Task: estimate the r2SCAN+D3 result for GaV4S8 (F-43m).
Answer: isotropic shear modulus 53.6 GPa, Young's modulus (isotropic average) 133 GPa, isotropic Poisson's ratio 0.244, second-order elastic constant C11 146 GPa, second-order elastic constant C12 57.4 GPa and second-order elastic constant C13 57.4 GPa

Q: What does HSEsol give for cadmium dichloride (CdCl₂) (R3̄m) (remark: the highest of several in any direction)?
A: The zone-center LO phonon frequency is 238 1/cm.

Q: What does vdW-DF-cx give for triclinic cupric tungstate?
A: The isotropic shear modulus is 54.1 GPa, the Young's modulus (isotropic average) is 140 GPa, the isotropic Poisson's ratio is 0.295, the second-order elastic constant C11 is 177 GPa, the second-order elastic constant C12 is 108 GPa and the second-order elastic constant C13 is 100 GPa.

Task: estimate the r2SCAN+D3 result for yttrium tetraboride (YB₄) (P4/mbm).
Answer: formation energy -0.7 eV per atom
Experiment gives it a formation enthalpy of -261.7 kJ/mol (UB4 type, 298 K, reaction calorimetry with Pt).

Q: What does vdW-DF2 give for hercynite (ferrous aluminate) (remark: in its own antiferromagnetic order)?
A: The net spin moment is 0.0 μB/atom.

Task: estimate the vdW-DF3-opt2 result for palladium chromium oxide (PdCrO₂) (R3̄m).
Answer: isotropic shear modulus 63.6 GPa, Young's modulus (isotropic average) 170 GPa, isotropic Poisson's ratio 0.340, second-order elastic constant C11 219 GPa, second-order elastic constant C12 102 GPa and second-order elastic constant C13 147 GPa

Q: What does vdW-DF2 give for Er₃Al₅O₁₂ garnet?
A: The unit cell dimension a is 12.202 angstrom.
When it is measured, a = 11.98 Å (garnet).

Task: estimate the BEEF-vdW result for diberyllium carbide (Be₂C) (Fm3̄m).
Answer: formation energy -0.2 eV per atom
In the lab, it shows a formation enthalpy of -27.06 kcal/mol (298 K).

Q: What does revPBE+D3 give for Rb₃Nb₂AsSe₁₁ (Cc)?
A: The volume per atom is 28 Å³/atom.
In the lab, Rb3Nb2AsSe11 (Cc) shows a volume of 29.12 Å³/atom (diffraction).

Q: What does SCAN give for Ba(IO3)2·H2O (C2/c)?
A: The unit cell dimension a is 13.138 angstrom, the b is 7.976 angstrom, the unit-cell parameter c is 9.016 angstrom and the lattice angle β is 131.36 deg.
Experiment gives it b = 7.981 Å (single crystal, 295 K, single-crystal X-ray diffraction, on the paper's own axes).

Task: estimate the PBE+D3 result for Cu6Sn5 (C2/c).
Answer: isotropic shear modulus 41.7 GPa, Young's modulus (isotropic average) 109 GPa, isotropic Poisson's ratio 0.307, second-order elastic constant C11 160 GPa, second-order elastic constant C12 65.5 GPa and second-order elastic constant C13 60.4 GPa
Experiment gives Cu6Sn5 (C2/c) a shear modulus of 32.68 GPa (293 K, from Young's modulus and Poisson's ratio measured in compression), a Young's modulus of 94.4 GPa (ultrasonic pulse-echo) and a Poisson's ratio of 0.31 (ultrasonic pulse-echo).

Task: estimate the optB86b-vdW result for orthorhombic dicalcium germanide.
Answer: formation energy -0.7 eV per atom

Q: What does rVV10 give for tetragonal titanium dodecaberyllide?
A: The second-order elastic constant C33 is 312 GPa, the second-order elastic constant C44 is 129 GPa and the second-order elastic constant C66 is 119 GPa.

Q: What does GGA-PBEsol give for MnP-type chromium monoarsenide?
A: The formation energy is -0.2 eV per atom.

Task: estimate the r²SCAN result for sodium barium copper sulfide (NaBa₂Cu₃S₅) (C2/m).
Answer: unit cell dimension a 16.522 angstrom, b 5.526 angstrom, unit-cell parameter c 10.400 angstrom and lattice angle β 98.46 deg

Q: What does RPBE give for monazite neodymium(III) phosphate (remark: of the electrons alone, at long wavelengths)?
A: The index of refraction is 1.86 and the optical anisotropy Δn is 0.0933.
Measurements on NdPO4 (P21/c) find a refractive index of 1.795 (monazite, at 589 nm, middle principal value, natural mineral).